Calculated properties

Compound & Symmetry & System & Method & Remark & Result & experiment \\
\hline
AgBeAlTe$_{3}$ & C222$_{1}$ & - & r²SCAN+rVV10 & - & density 5.29 g/cm³; energy above competing phases 41 meV/atom; cohesive energy 3.41 eV/atom & - \\
TiNi$_{3}$ & R-3m & - & r²SCAN & - & shear modulus 102 GPa; Young's modulus 264 GPa & - \\
CsSc$_{12}$Zr$_{8}$B$_{4}$S$_{18}$ & Pmm2 & - & r²SCAN+rVV10 & - & volume 18.8 Å³ per atom & - \\
pyrochlore Lu2Ge2O7 & Fd-3m & (211) surface & r²SCAN & - & ionization potential 6.21 eV & - \\
Cs$_{2}$Ba$_{3}$Mo$_{3}$Re$_{2}$O$_{20}$ & I4$_{1}$/a & - & r²SCAN, quasi-harmonic to first order & - & mean linear thermal expansion at 300 K by r2SCAN 15.6 10⁻⁶/K; mean linear thermal expansion from 300 to 1000 K by r2SCAN 16.4 10⁻⁶/K; mean Grüneisen parameter at 300 K by r2SCAN 1.02; thermal pressure coefficient at 300 K by r2SCAN 1.77 MPa/K & - \\
Al$_{2}$Te$_{3}$(110) slab & Cc & - & r²SCAN+rVV10 & may be polar & surface energy 0.57 J/m² & - \\
La$_{3}$CuSnS$_{7}$ & P6$_{3}$ & - & HSE & - & calculated least direct gap 2.89 eV; calculated band gap with spin-orbit coupling 2.85 eV & - \\
Mg$_{2}$CoGe$_{6}$ & Cmce & - & r²SCAN & - & net moment 0.00 μB per atom & - \\
HfCo$_{3}$B$_{2}$ & P6/mmm & - & r²SCAN & - & shear modulus 176 GPa; Young's modulus 435 GPa & - \\
Ba$_{6}$AgS$_{5}$ & P-3m1 & - & GGA-PBEsol & - & energy of formation -1.78 eV per atom & - \\
Y$_{2}$PtSn$_{6}$ & Cmmm & - & r²SCAN & - & energy of formation -0.58 eV per atom & - \\
W$_{2}$Al & P4/nmm & - & r²SCAN & - & energy of formation -0.06 eV per atom & - \\
InNbN$_{2}$ & P6$_{3}$/mmc & - & r²SCAN & - & net moment 0.00 μB per atom & - \\
TaPd$_{3}$Au$_{4}$ & P4mm & - & r²SCAN & - & density 16.28 g/cm³; cohesive energy 4.43 eV/atom; states at Fermi level 0.893 per eV per atom & - \\
LaRuGe & I4/mmm & - & r²SCAN & - & calculated band gap 0.00 eV & - \\
Ca3SnS4 & Pm-3m & (100) surface & r²SCAN & - & surface energy 0.42 J/m² & - \\
LaRh2Al3 & Cmcm & - & r²SCAN, from the Fermi surface & - & mean plasma frequency 3.74 eV & - \\
TaNb2Pb & P4/nmm & - & r²SCAN+rVV10 & - & energy of formation 0.11 eV per atom & - \\
Ti2TaHg2N2 & P-3m1 & - & r²SCAN & - & net moment 0.00 μB per atom & - \\
ScIr2O6 & P-31m & - & r²SCAN & - & bulk modulus 186 GPa & - \\
KSc$_{24}$Te$_{27}$ & C2/m & - & r²SCAN+rVV10 & - & volume 26.6 Å³ per atom & - \\
CrB-type ScSi & - & - & r²SCAN & - & bulk modulus 107 GPa & - \\
Ni$_{2}$PtGa & Cmcm & - & r²SCAN & the magnetic order is undecided & largest atomic moment 0.53 μB; magnetisation 0.00 T; size of the spin polarisation at Fermi level 0.00 %; lead of parallel spins over the best other order -2 meV per magnetic atom & - \\
Ti$_{3}$V$_{2}$N$_{6}$ & P2$_{1}$/m & - & r²SCAN & - & density 4.89 g/cm³; energy above competing phases 184 meV/atom; cohesive energy 6.13 eV/atom; states at Fermi level 0.33 per eV per atom & - \\
CeTi$_{2}$O$_{6}$ & C2/m & - & r²SCAN+U & - & net moment 0.00 μB per atom & - \\
CuNb$_{7}$S$_{16}$(001) slab & P2/c & - & r²SCAN+rVV10 & - & surface energy 0.22 J/m² & - \\
TaMo$_{2}$N$_{4}$ & P6$_{3}$/mmc & - & r²SCAN & - & net moment 0.00 μB per atom & - \\
Sr$_{2}$NdBiO$_{6}$ & P2$_{1}$/c & - & r²SCAN & - & shear modulus 60 GPa; Young's modulus 155 GPa & - \\
ilmenite NaBiO$_{3}$ & R-3 & - & r²SCAN & - & volume 14.3 Å³ per atom & volume = 14.31 Å³/atom (diffraction) \\
Mg$_{2}$CdAs$_{2}$ & P6$_{3}$mc & - & r²SCAN & - & volume 24.4 Å³ per atom & - \\
Ag$_{2}$ZnSiS$_{4}$ & I-4 & - & r²SCAN+rVV10 & - & density 4.44 g/cm³; energy above competing phases -13 meV/atom; cohesive energy 3.75 eV/atom & Ag2ZnSiS4 (monoclinic, Pc): density = 4.366 g/cm³ (calculated from X-ray cell) \\
SrRu$_{2}$Ge$_{2}$ & I4/mmm & - & r²SCAN & - & shear modulus 57 GPa; Young's modulus 140 GPa & - \\